First-principles data

La2O9Se3 in Pnma, no. 62 / HSE06 hybrid DFT / theoretical E_gap 5.05 eV
Lu2BiGa3Mo2O12 in I41/acd / r²SCAN+U / theoretical E_gap 2.70 eV
F8SSi in P-4, no. 81 / HSE06+D3 / theoretical E_gap 7.47 eV
ordered Ga0.5Al1.5O3 in Cm, no. 8 / HSE06 hybrid DFT / theoretical E_gap 5.86 eV; vs lab value: Ga0.5Al1.5O3 (alloy, R-3c): band gap 7.88 eV (film, XPS energy-loss onset)
Pb4Sn2VSbO13 in P21 / r²SCANh / theoretical E_gap 2.52 eV
As2SSe2 in R-3m, no. 166 / HSE06+D3 / theoretical E_gap 0.66 eV; vs lab value: As2SSe2 (amorphous): optical gap 1.62 eV (298 K, photon energy where absorption coefficient is about 8 cm-1, optical transmission)
Cl2F3LiMoO in C2/m, no. 12 / HSE06 hybrid DFT / theoretical E_gap 2.52 eV
chalcopyrite Ga0.5Al0.5N / HSE06 hybrid DFT / theoretical E_gap 4.23 eV
AlO4V in R-3, no. 148 / r²SCAN+rVV10 / theoretical E_gap 3.18 eV
Ba2InNbO6 in P4mm / HSE06 hybrid DFT / theoretical E_gap 4.42 eV
SiC in Pnnm / HSE06 hybrid DFT / theoretical E_gap 3.23 eV; vs lab value: SiC (4H, P63mc): band gap 3.25 eV (298 K)
Se2Te in C2, no. 5 / HSE06 with spin-orbit coupling / theoretical E_gap 1.41 eV
Ge2O6Pd in Pbcn, no. 60 / HSE06 hybrid DFT / theoretical E_gap 2.74 eV
TbScB4 in P6/mmm / r2SCAN meta-GGA (remark: 4f levels left out) / theoretical E_gap 0.00 eV
CsF2GaO in Pbcm, no. 57 / HSE06 hybrid DFT / theoretical E_gap 5.49 eV
Cs2Ge3Hf3O16Te in Cm, no. 8 / r²SCANh / theoretical E_gap 5.30 eV
BrFNY2 in P-3m1, no. 164 / r²SCAN+D4 / theoretical E_gap 0.00 eV
KInBr2 in Cmcm / HSE06+D3 / theoretical E_gap 1.93 eV
SeTe2 in C2, no. 5 / HSE06 hybrid DFT / theoretical E_gap 1.12 eV
AuS2Sb in P21/c, no. 14 / HSE06 hybrid DFT / theoretical E_gap 1.62 eV
BiCs3Te3 in P213, no. 198 / r²SCAN+rVV10 / theoretical E_gap 1.77 eV
Al2FeN3 in I-4m2, no. 119 / HSE06 hybrid DFT / theoretical E_gap 2.90 eV
As7Cd4CeLiSr4 in P63/mmc, no. 194 / r2SCAN meta-GGA / theoretical E_gap 0.20 eV
AlGeO3 in P-31m / HSE06 hybrid DFT / theoretical E_gap 5.04 eV